When monoclinic Li2NiZrO4 (#12) (-0.8% [010] uniaxial strain) is calculated with MACE-MPA-0 (machine-learned potential), the V/N is 10 Å³/atom.
When trigonal Ge3As4 (#159) is calculated with SevenNet-l3i5 (machine-learned potential), the V/N is 25 Å³/atom.
We ran PBE on bcc Na and found that its V/N is 37 Å³/atom. As measured, it has a volume of 37.71 Å³/atom (5 K, diffraction).
We ran MACE-MPA-0 (machine-learned potential) on rhombohedral Ti8C5 (#166) (-2.25% isotropic strain within the (0001) plane) and found that its V/N is 12 Å³/atom.
We ran PBE on 2H-CuScO2 (#194) and found that its V/N is 13 Å³/atom. When it is measured, the volume is 12.78 Å³/atom (200 K, diffraction).
We ran MACE-MPA-0+D3(BJ) (machine-learned potential) on In7GaTe4Se4 (Pm) (+1% uniaxial strain along [100]) and found that its V/N is 32 Å³/atom.
We ran r2SCAN+D3(BJ) on 2H-WSSe (-1% isotropic strain within the (0001) plane) and found that its V/N is 19 Å³/atom.
We ran PBEsol on Pb3S2Se (P-3m1) (-3% biaxial strain in the (0001) plane) and found that its V/N is 26 Å³/atom.
When hexagonal Al3Ir (#194) is calculated with r2SCAN, the V/N is 14 Å³/atom.
When monoclinic B6N5P (#8) (+0.8% isotropic strain within the (001) plane) is calculated with rev-vdW-DF2, the V/N is 11 Å³/atom.
We ran PBE on cubic Ba2ZrRuO6 (#225) (-3% isotropic strain within the (001) plane) and found that its V/N is 14 Å³/atom.
We ran PBE on SnSiO4 (P2) and found that its V/N is 15 Å³/atom.
We ran PBE on monoclinic In2AsSb (#9) and found that its V/N is 33 Å³/atom.
We ran SevenNet-0 (machine-learned potential) on tetragonal MnFePd3Ni3 (#115) (+1% [110] uniaxial strain) and found that its V/N is 13 Å³/atom.
When Zr2Nb3C2N3 (I4mm) (+1.5% biaxial strain in the (100) plane) is calculated with PBE, the V/N is 12 Å³/atom.
When cubic SrSnO3 (Pm-3m) is calculated with r2SCAN, the V/N is 13 Å³/atom. In experiments on SrSnO3 (Pnma), the volume is 13.13 Å³/atom (diffraction).
We ran PBEsol on orthorhombic SbNi3 (#59) and found that its V/N is 12 Å³/atom. Experimentally, it has a volume of 13.02 Å³/atom (diffraction).
We ran rev-vdW-DF2 on MoPI (P-6m2) (at 1 GPa) and found that its V/N is 20 Å³/atom.
We ran r2SCAN on cubic LaFeO3 (under 7.5 GPa pressure) (remark: doubtful) and found that its V/N is 11 Å³/atom. Measurements on LaFeO3 (Pnma) at ambient pressure find a volume of 12.11 Å³/atom (diffraction).
We ran r2SCAN on rhombohedral Ga2Al2AsSb3 (#160) and found that its V/N is 27 Å³/atom.
When Sn2GeSiO8 (C2) is calculated with MACE-MPA-0 (machine-learned potential), the V/N is 18 Å³/atom.
We ran PBE on TaNbCo6 (P-6m2) (-1.5% uniaxial strain along [11-20]) and found that its V/N is 12 Å³/atom.
We ran r2SCAN on monoclinic Li4SnCO6 (#5) (under 16 GPa pressure) and found that its V/N is 9 Å³/atom.
When Cd2Hg3Se3Te2 (R3m) is calculated with Stillinger-Weber (force field), the V/N is 30 Å³/atom.